Calculations on LiPS4Zn (I-4, No. 82) with r2SCAN+rVV10 yield a BTE-calculated LTC along the a axis at 300 K using r2SCAN of 4.38 W/m-K, a component of the lattice thermal conductivity tensor along b at 300 K (DFT-r2SCAN, BTE) of 4.38 W/m-K, a c-axis phonon thermal conductivity κph at T = 300 K (Boltzmann transport equation, r²SCAN meta-GGA) of 5.74 W/m-K, a thermal-conductivity-weighted median phonon mean free path at 300 K from r2SCAN BTE calculations of 49.2 nm, a κL (avg., isotopically pure, 300 K, r2SCAN-BTE) of 4.89 W/m-K and a 4-phonon to total scattering rate ratio for heat-carrying modes (phonon BTE, r2SCAN, 300 K) of 13.0 %.
Calculations on BeMgTe2 (I-42d, No. 122) with r2SCAN+rVV10 yield a BTE-calculated LTC along the a axis at 300 K using r2SCAN of 15.97 W/m-K, a component of the lattice thermal conductivity tensor along b at 300 K (DFT-r2SCAN, BTE) of 15.97 W/m-K, a c-axis phonon thermal conductivity κph at T = 300 K (Boltzmann transport equation, r²SCAN meta-GGA) of 14.19 W/m-K, a thermal-conductivity-weighted median phonon mean free path at 300 K from r2SCAN BTE calculations of 91.6 nm, a κL (avg., isotopically pure, 300 K, r2SCAN-BTE) of 17.45 W/m-K and a 4-phonon to total scattering rate ratio for heat-carrying modes (phonon BTE, r2SCAN, 300 K) of 13.7 %.
Calculations on Ca4S3Se (Pm-3m, No. 221) with r2SCAN yield a BTE-calculated LTC along the a axis at 300 K using r2SCAN of 14.45 W/m-K, a component of the lattice thermal conductivity tensor along b at 300 K (DFT-r2SCAN, BTE) of 14.45 W/m-K, a c-axis phonon thermal conductivity κph at T = 300 K (Boltzmann transport equation, r²SCAN meta-GGA) of 14.45 W/m-K, a thermal-conductivity-weighted median phonon mean free path at 300 K from r2SCAN BTE calculations of 39.1 nm, a κL (avg., isotopically pure, 300 K, r2SCAN-BTE) of 15.09 W/m-K and a 4-phonon to total scattering rate ratio for heat-carrying modes (phonon BTE, r2SCAN, 300 K) of 12.0 %.
With r2SCAN+rVV10, we obtain for olivine-type Mg2S4Si a BTE-calculated LTC along the a axis at 300 K using r2SCAN of 3.71 W/m-K, a component of the lattice thermal conductivity tensor along b at 300 K (DFT-r2SCAN, BTE) of 4.90 W/m-K, a c-axis phonon thermal conductivity κph at T = 300 K (Boltzmann transport equation, r²SCAN meta-GGA) of 7.27 W/m-K, a thermal-conductivity-weighted median phonon mean free path at 300 K from r2SCAN BTE calculations of 33.7 nm, a κL (avg., isotopically pure, 300 K, r2SCAN-BTE) of 5.39 W/m-K and a 4-phonon to total scattering rate ratio for heat-carrying modes (phonon BTE, r2SCAN, 300 K) of 5.3 %.
With r2SCAN, we obtain for SrZn2N2 (P-3m1) a BTE-calculated LTC along the a axis at 300 K using r2SCAN of 8.43 W/m-K, a component of the lattice thermal conductivity tensor along b at 300 K (DFT-r2SCAN, BTE) of 8.43 W/m-K, a c-axis phonon thermal conductivity κph at T = 300 K (Boltzmann transport equation, r²SCAN meta-GGA) of 8.93 W/m-K, a thermal-conductivity-weighted median phonon mean free path at 300 K from r2SCAN BTE calculations of 31.0 nm, a κL (avg., isotopically pure, 300 K, r2SCAN-BTE) of 8.80 W/m-K and a 4-phonon to total scattering rate ratio for heat-carrying modes (phonon BTE, r2SCAN, 300 K) of 7.3 %.
With r2SCAN, we obtain for chalcopyrite As2BeGe a BTE-calculated LTC along the a axis at 300 K using r2SCAN of 46.46 W/m-K, a component of the lattice thermal conductivity tensor along b at 300 K (DFT-r2SCAN, BTE) of 46.46 W/m-K, a c-axis phonon thermal conductivity κph at T = 300 K (Boltzmann transport equation, r²SCAN meta-GGA) of 45.25 W/m-K, a thermal-conductivity-weighted median phonon mean free path at 300 K from r2SCAN BTE calculations of 328.6 nm, a κL (avg., isotopically pure, 300 K, r2SCAN-BTE) of 48.78 W/m-K and a four-phonon contribution to the total scattering rate of heat-carrying phonons at 300 K (r2SCAN) of 6 %.
Calculations on NNb3Si (Cmcm, No. 63) with r2SCAN (remark: without scattering by electrons; metallic, and in good metals electrons carry most of the heat; the lattice part leaves out scattering by electrons, so may be too high) yield a BTE-calculated LTC along the a axis at 300 K using r2SCAN of 23.82 W/m-K, a component of the lattice thermal conductivity tensor along b at 300 K (DFT-r2SCAN, BTE) of 12.65 W/m-K, a c-axis phonon thermal conductivity κph at T = 300 K (Boltzmann transport equation, r²SCAN meta-GGA) of 22.41 W/m-K, a κL (avg., isotopically pure, 300 K, r2SCAN-BTE) of 19.71 W/m-K and a max. principal κL (300 K, BTE, r2SCAN) of 23.82 W/m-K.
With r2SCAN, we obtain for AlGaN2 (P3m1, No. 156) a BTE-calculated LTC along the a axis at 300 K using r2SCAN of 213.18 W/m-K, a component of the lattice thermal conductivity tensor along b at 300 K (DFT-r2SCAN, BTE) of 213.18 W/m-K, a c-axis phonon thermal conductivity κph at T = 300 K (Boltzmann transport equation, r²SCAN meta-GGA) of 132.65 W/m-K, a thermal-conductivity-weighted median phonon mean free path at 300 K from r2SCAN BTE calculations of 527.8 nm, a κL (avg., isotopically pure, 300 K, r2SCAN-BTE) of 199.78 W/m-K and a 4-phonon to total scattering rate ratio for heat-carrying modes (phonon BTE, r2SCAN, 300 K) of 3.0 %.
With r2SCAN, we obtain for Ca6FNSn2 (Fm-3m, No. 225) a BTE-calculated LTC along the a axis at 300 K using r2SCAN of 3.48 W/m-K, a component of the lattice thermal conductivity tensor along b at 300 K (DFT-r2SCAN, BTE) of 3.48 W/m-K, a c-axis phonon thermal conductivity κph at T = 300 K (Boltzmann transport equation, r²SCAN meta-GGA) of 3.48 W/m-K, a thermal-conductivity-weighted median phonon mean free path at 300 K from r2SCAN BTE calculations of 18.7 nm, a κL (avg., isotopically pure, 300 K, r2SCAN-BTE) of 3.54 W/m-K and a 4-phonon to total scattering rate ratio for heat-carrying modes (phonon BTE, r2SCAN, 300 K) of 15.6 %.
With r2SCAN, we obtain for Sr2CuO2Cl (R-3m) a BTE-calculated LTC along the a axis at 300 K using r2SCAN of 4.88 W/m-K, a component of the lattice thermal conductivity tensor along b at 300 K (DFT-r2SCAN, BTE) of 4.88 W/m-K, a c-axis phonon thermal conductivity κph at T = 300 K (Boltzmann transport equation, r²SCAN meta-GGA) of 3.97 W/m-K, a thermal-conductivity-weighted median phonon mean free path at 300 K from r2SCAN BTE calculations of 17.6 nm, a κL (avg., isotopically pure, 300 K, r2SCAN-BTE) of 4.62 W/m-K and a 4-phonon to total scattering rate ratio for heat-carrying modes (phonon BTE, r2SCAN, 300 K) of 13.0 %.
With r2SCAN+rVV10, we obtain for Si2Te (Cmcm, No. 63) (remark: without scattering by electrons) a BTE-calculated LTC along the a axis at 300 K using r2SCAN of 25.61 W/m-K, a component of the lattice thermal conductivity tensor along b at 300 K (DFT-r2SCAN, BTE) of 1.25 W/m-K, a c-axis phonon thermal conductivity κph at T = 300 K (Boltzmann transport equation, r²SCAN meta-GGA) of 17.14 W/m-K, a κL (avg., isotopically pure, 300 K, r2SCAN-BTE) of 15.94 W/m-K and a highest directional κL at 300 K (r2SCAN+vdW) of 25.6 W/m-K.
Calculations on As4BeHgSi2 (I-4, No. 82) with r2SCAN yield a BTE-calculated LTC along the a axis at 300 K using r2SCAN of 9.78 W/m-K, a component of the lattice thermal conductivity tensor along b at 300 K (DFT-r2SCAN, BTE) of 9.78 W/m-K, a c-axis phonon thermal conductivity κph at T = 300 K (Boltzmann transport equation, r²SCAN meta-GGA) of 7.67 W/m-K, a thermal-conductivity-weighted median phonon mean free path at 300 K from r2SCAN BTE calculations of 203.7 nm, a κL (avg., isotopically pure, 300 K, r2SCAN-BTE) of 9.13 W/m-K and a 4-phonon to total scattering rate ratio for heat-carrying modes (phonon BTE, r2SCAN, 300 K) of 12.5 %.
With r2SCAN+rVV10, we obtain for AgIn3Sb2Te2 (P-4m2, No. 115) (remark: without scattering by electrons) a BTE-calculated LTC along the a axis at 300 K using r2SCAN of 3.00 W/m-K, a component of the lattice thermal conductivity tensor along b at 300 K (DFT-r2SCAN, BTE) of 3.00 W/m-K, a c-axis phonon thermal conductivity κph at T = 300 K (Boltzmann transport equation, r²SCAN meta-GGA) of 1.90 W/m-K, a κL (avg., isotopically pure, 300 K, r2SCAN-BTE) of 2.64 W/m-K and a max. principal κL (300 K, BTE, r2SCAN) of 3.00 W/m-K.
With r2SCAN+rVV10, we obtain for In2SnTe (I-42d, No. 122) a BTE-calculated LTC along the a axis at 300 K using r2SCAN of 4.12 W/m-K, a component of the lattice thermal conductivity tensor along b at 300 K (DFT-r2SCAN, BTE) of 4.12 W/m-K, a c-axis phonon thermal conductivity κph at T = 300 K (Boltzmann transport equation, r²SCAN meta-GGA) of 3.66 W/m-K, a thermal-conductivity-weighted median phonon mean free path at 300 K from r2SCAN BTE calculations of 100.8 nm, a κL (avg., isotopically pure, 300 K, r2SCAN-BTE) of 3.99 W/m-K and a 4-phonon to total scattering rate ratio for heat-carrying modes (phonon BTE, r2SCAN, 300 K) of 22.0 %.
With r2SCAN, we obtain for O6SiSrTe (P312, No. 149) a BTE-calculated LTC along the a axis at 300 K using r2SCAN of 12.91 W/m-K, a component of the lattice thermal conductivity tensor along b at 300 K (DFT-r2SCAN, BTE) of 12.91 W/m-K, a c-axis phonon thermal conductivity κph at T = 300 K (Boltzmann transport equation, r²SCAN meta-GGA) of 6.30 W/m-K, a thermal-conductivity-weighted median phonon mean free path at 300 K from r2SCAN BTE calculations of 35.0 nm, a κL (avg., isotopically pure, 300 K, r2SCAN-BTE) of 10.85 W/m-K and a 4-phonon to total scattering rate ratio for heat-carrying modes (phonon BTE, r2SCAN, 300 K) of 5.0 %.
With r2SCAN+D4, we obtain for Ge4SSe3 (P-1, No. 2) a BTE-calculated LTC along the a axis at 300 K using r2SCAN of 4.68 W/m-K, a component of the lattice thermal conductivity tensor along b at 300 K (DFT-r2SCAN, BTE) of 4.86 W/m-K, a c-axis phonon thermal conductivity κph at T = 300 K (Boltzmann transport equation, r²SCAN meta-GGA) of 1.97 W/m-K, a 4-phonon to total scattering rate ratio for heat-carrying modes (phonon BTE, r2SCAN, 300 K) of 11.0 %, a thermal-conductivity-weighted median phonon mean free path at 300 K from r2SCAN BTE calculations of 34.0 nm and a κL (avg., isotopically pure, 300 K, r2SCAN-BTE) of 4.03 W/m-K.
Calculations on K2ZnS2 (Ibam) with r2SCAN yield a BTE-calculated LTC along the a axis at 300 K using r2SCAN of 1.59 W/m-K, a component of the lattice thermal conductivity tensor along b at 300 K (DFT-r2SCAN, BTE) of 1.21 W/m-K, a c-axis phonon thermal conductivity κph at T = 300 K (Boltzmann transport equation, r²SCAN meta-GGA) of 2.32 W/m-K, a thermal-conductivity-weighted median phonon mean free path at 300 K from r2SCAN BTE calculations of 15.2 nm, a κL (avg., isotopically pure, 300 K, r2SCAN-BTE) of 1.71 W/m-K and a 4-phonon to total scattering rate ratio for heat-carrying modes (phonon BTE, r2SCAN, 300 K) of 11.2 %.
Calculations on c-Hf3N4 with r2SCAN yield a BTE-calculated LTC along the a axis at 300 K using r2SCAN of 6.76 W/m-K, a component of the lattice thermal conductivity tensor along b at 300 K (DFT-r2SCAN, BTE) of 6.76 W/m-K, a c-axis phonon thermal conductivity κph at T = 300 K (Boltzmann transport equation, r²SCAN meta-GGA) of 6.76 W/m-K, a thermal-conductivity-weighted median phonon mean free path at 300 K from r2SCAN BTE calculations of 11.9 nm, a κL (avg., isotopically pure, 300 K, r2SCAN-BTE) of 7.26 W/m-K and a 4-phonon to total scattering rate ratio for heat-carrying modes (phonon BTE, r2SCAN, 300 K) of 5.0 %.
Calculations on kesterite Cu2Se4SnZn (I-4, No. 82) with r2SCAN (remark: without scattering by electrons) yield a BTE-calculated LTC along the a axis at 300 K using r2SCAN of 7.03 W/m-K, a component of the lattice thermal conductivity tensor along b at 300 K (DFT-r2SCAN, BTE) of 7.03 W/m-K, a c-axis phonon thermal conductivity κph at T = 300 K (Boltzmann transport equation, r²SCAN meta-GGA) of 7.44 W/m-K, a κL (avg., isotopically pure, 300 K, r2SCAN-BTE) of 7.23 W/m-K and a max. principal κL (300 K, BTE, r2SCAN) of 7.44 W/m-K. As measured, Cu2Se4SnZn (I-4) has a thermal conductivity of 3.2 W/(m K) and a thermal conductivity of 3.3 W/(m K) (300 K).
With r2SCAN, we obtain for CaSO4 (P6222) a BTE-calculated LTC along the a axis at 300 K using r2SCAN of 2.34 W/m-K, a component of the lattice thermal conductivity tensor along b at 300 K (DFT-r2SCAN, BTE) of 2.34 W/m-K, a c-axis phonon thermal conductivity κph at T = 300 K (Boltzmann transport equation, r²SCAN meta-GGA) of 3.54 W/m-K, a thermal-conductivity-weighted median phonon mean free path at 300 K from r2SCAN BTE calculations of 14.2 nm, a κL (avg., isotopically pure, 300 K, r2SCAN-BTE) of 2.75 W/m-K and a 4-phonon to total scattering rate ratio for heat-carrying modes (phonon BTE, r2SCAN, 300 K) of 16.1 %. In the lab, CaSO4 (anhydrite, Cmcm) shows a thermal conductivity of 4.76 W/(m K) (polycrystal, 298 K, average over crystal orientations) and a thermal conductivity of 4.76 W/(m K) (polycrystal, 298 K).
With r2SCAN, we obtain for olivine-type LiO4ScSi a BTE-calculated LTC along the a axis at 300 K using r2SCAN of 4.00 W/m-K, a component of the lattice thermal conductivity tensor along b at 300 K (DFT-r2SCAN, BTE) of 5.48 W/m-K, a c-axis phonon thermal conductivity κph at T = 300 K (Boltzmann transport equation, r²SCAN meta-GGA) of 4.91 W/m-K, a thermal-conductivity-weighted median phonon mean free path at 300 K from r2SCAN BTE calculations of 27.3 nm, a κL (avg., isotopically pure, 300 K, r2SCAN-BTE) of 4.83 W/m-K and a 4-phonon to total scattering rate ratio for heat-carrying modes (phonon BTE, r2SCAN, 300 K) of 10.7 %.
Calculations on KNa2AsO4 (I-42m) with r2SCAN yield a BTE-calculated LTC along the a axis at 300 K using r2SCAN of 2.74 W/m-K, a component of the lattice thermal conductivity tensor along b at 300 K (DFT-r2SCAN, BTE) of 2.74 W/m-K, a c-axis phonon thermal conductivity κph at T = 300 K (Boltzmann transport equation, r²SCAN meta-GGA) of 1.60 W/m-K, a thermal-conductivity-weighted median phonon mean free path at 300 K from r2SCAN BTE calculations of 11.6 nm, a κL (avg., isotopically pure, 300 K, r2SCAN-BTE) of 2.36 W/m-K and a 4-phonon to total scattering rate ratio for heat-carrying modes (phonon BTE, r2SCAN, 300 K) of 24.0 %.
Calculations on Be2CuGaSe4 (I-42m, No. 121) with r2SCAN yield a BTE-calculated LTC along the a axis at 300 K using r2SCAN of 17.82 W/m-K, a component of the lattice thermal conductivity tensor along b at 300 K (DFT-r2SCAN, BTE) of 17.82 W/m-K, a c-axis phonon thermal conductivity κph at T = 300 K (Boltzmann transport equation, r²SCAN meta-GGA) of 15.25 W/m-K, a thermal-conductivity-weighted median phonon mean free path at 300 K from r2SCAN BTE calculations of 177.7 nm, a κL (avg., isotopically pure, 300 K, r2SCAN-BTE) of 17.69 W/m-K and a four-phonon contribution to the total scattering rate of heat-carrying phonons at 300 K (r2SCAN) of 9.3 %.
Calculations on Cu2ZnSiS4 (Pmn21) with r2SCAN yield a BTE-calculated LTC along the a axis at 300 K using r2SCAN of 7.62 W/m-K, a component of the lattice thermal conductivity tensor along b at 300 K (DFT-r2SCAN, BTE) of 6.52 W/m-K, a c-axis phonon thermal conductivity κph at T = 300 K (Boltzmann transport equation, r²SCAN meta-GGA) of 8.58 W/m-K, a thermal-conductivity-weighted median phonon mean free path at 300 K from r2SCAN BTE calculations of 199.1 nm, a κL (avg., isotopically pure, 300 K, r2SCAN-BTE) of 7.63 W/m-K and a 4-phonon to total scattering rate ratio for heat-carrying modes (phonon BTE, r2SCAN, 300 K) of 13.5 %.
Calculations on Ag3Cs2P2Rb (R-3m, No. 166) with r2SCAN+rVV10 yield a BTE-calculated LTC along the a axis at 300 K using r2SCAN of 0.53 W/m-K, a component of the lattice thermal conductivity tensor along b at 300 K (DFT-r2SCAN, BTE) of 0.53 W/m-K, a c-axis phonon thermal conductivity κph at T = 300 K (Boltzmann transport equation, r²SCAN meta-GGA) of 0.45 W/m-K, a thermal-conductivity-weighted median phonon mean free path at 300 K from r2SCAN BTE calculations of 3.3 nm, a κL (avg., isotopically pure, 300 K, r2SCAN-BTE) of 0.51 W/m-K and a 4-phonon to total scattering rate ratio for heat-carrying modes (phonon BTE, r2SCAN, 300 K) of 24.6 %.
With r2SCAN, we obtain for MgSSeZn (P3m1, No. 156) a BTE-calculated LTC along the a axis at 300 K using r2SCAN of 18.91 W/m-K, a component of the lattice thermal conductivity tensor along b at 300 K (DFT-r2SCAN, BTE) of 18.91 W/m-K, a c-axis phonon thermal conductivity κph at T = 300 K (Boltzmann transport equation, r²SCAN meta-GGA) of 13.61 W/m-K, a thermal-conductivity-weighted median phonon mean free path at 300 K from r2SCAN BTE calculations of 106.8 nm, a κL (avg., isotopically pure, 300 K, r2SCAN-BTE) of 18.01 W/m-K and a 4-phonon to total scattering rate ratio for heat-carrying modes (phonon BTE, r2SCAN, 300 K) of 13.5 %.
Calculations on Mg2CdSeS2 (Cmc21) with r2SCAN yield a BTE-calculated LTC along the a axis at 300 K using r2SCAN of 5.91 W/m-K, a component of the lattice thermal conductivity tensor along b at 300 K (DFT-r2SCAN, BTE) of 6.62 W/m-K, a c-axis phonon thermal conductivity κph at T = 300 K (Boltzmann transport equation, r²SCAN meta-GGA) of 8.08 W/m-K, a thermal-conductivity-weighted median phonon mean free path at 300 K from r2SCAN BTE calculations of 152.4 nm, a κL (avg., isotopically pure, 300 K, r2SCAN-BTE) of 7.04 W/m-K and a 4-phonon to total scattering rate ratio for heat-carrying modes (phonon BTE, r2SCAN, 300 K) of 12.0 %.
With r2SCAN, we obtain for BeP4Si2Zn (I-4, No. 82) a BTE-calculated LTC along the a axis at 300 K using r2SCAN of 40.59 W/m-K, a component of the lattice thermal conductivity tensor along b at 300 K (DFT-r2SCAN, BTE) of 40.59 W/m-K, a c-axis phonon thermal conductivity κph at T = 300 K (Boltzmann transport equation, r²SCAN meta-GGA) of 37.61 W/m-K, a thermal-conductivity-weighted median phonon mean free path at 300 K from r2SCAN BTE calculations of 501.9 nm, a κL (avg., isotopically pure, 300 K, r2SCAN-BTE) of 42.39 W/m-K and a 4-phonon to total scattering rate ratio for heat-carrying modes (phonon BTE, r2SCAN, 300 K) of 4.7 %.
Calculations on AlGaP2 (P-4m2, No. 115) with r2SCAN+rVV10 yield a BTE-calculated LTC along the a axis at 300 K using r2SCAN of 58.17 W/m-K, a component of the lattice thermal conductivity tensor along b at 300 K (DFT-r2SCAN, BTE) of 58.17 W/m-K, a c-axis phonon thermal conductivity κph at T = 300 K (Boltzmann transport equation, r²SCAN meta-GGA) of 44.71 W/m-K, a thermal-conductivity-weighted median phonon mean free path at 300 K from r2SCAN BTE calculations of 437.2 nm, a κL (avg., isotopically pure, 300 K, r2SCAN-BTE) of 55.18 W/m-K and a 4-phonon to total scattering rate ratio τ_4ph⁻¹/τ_tot⁻¹ for heat-carrying modes at 300 K (r2SCAN with dispersion correction) of 6.03 %.
With r2SCAN+rVV10, we obtain for MgZnTeS (R3m) a BTE-calculated LTC along the a axis at 300 K using r2SCAN of 17.48 W/m-K, a component of the lattice thermal conductivity tensor along b at 300 K (DFT-r2SCAN, BTE) of 17.48 W/m-K, a c-axis phonon thermal conductivity κph at T = 300 K (Boltzmann transport equation, r²SCAN meta-GGA) of 11.49 W/m-K, a thermal-conductivity-weighted median phonon mean free path at 300 K from r2SCAN BTE calculations of 87.7 nm, a κL (avg., isotopically pure, 300 K, r2SCAN-BTE) of 16.31 W/m-K and a 4-phonon to total scattering rate ratio for heat-carrying modes (phonon BTE, r2SCAN, 300 K) of 15.1 %.
Calculations on Mg2SnGeP4 (I-4) with r2SCAN yield a BTE-calculated LTC along the a axis at 300 K using r2SCAN of 17.55 W/m-K, a component of the lattice thermal conductivity tensor along b at 300 K (DFT-r2SCAN, BTE) of 17.55 W/m-K, a c-axis phonon thermal conductivity κph at T = 300 K (Boltzmann transport equation, r²SCAN meta-GGA) of 19.20 W/m-K, a thermal-conductivity-weighted median phonon mean free path at 300 K from r2SCAN BTE calculations of 210.3 nm, a κL (avg., isotopically pure, 300 K, r2SCAN-BTE) of 19.13 W/m-K and a 4-phonon to total scattering rate ratio for heat-carrying modes (phonon BTE, r2SCAN, 300 K) of 6.0 %.
Calculations on In2O3 (Pbcn, No. 60) with r2SCAN yield a BTE-calculated LTC along the a axis at 300 K using r2SCAN of 11.72 W/m-K, a component of the lattice thermal conductivity tensor along b at 300 K (DFT-r2SCAN, BTE) of 11.98 W/m-K, a c-axis phonon thermal conductivity κph at T = 300 K (Boltzmann transport equation, r²SCAN meta-GGA) of 11.79 W/m-K, a thermal-conductivity-weighted median phonon mean free path at 300 K from r2SCAN BTE calculations of 87.7 nm, a κL (avg., isotopically pure, 300 K, r2SCAN-BTE) of 11.85 W/m-K and a 4-phonon to total scattering rate ratio for heat-carrying modes (phonon BTE, r2SCAN, 300 K) of 4.0 %. When In2O3 (Ia-3) is measured, the thermal conductivity is 13.1 W/(m K) (300 K). When In2O3 (cubic, Ia-3) is measured, the thermal conductivity is 13.09 W/(m K) (single crystal, 298 K).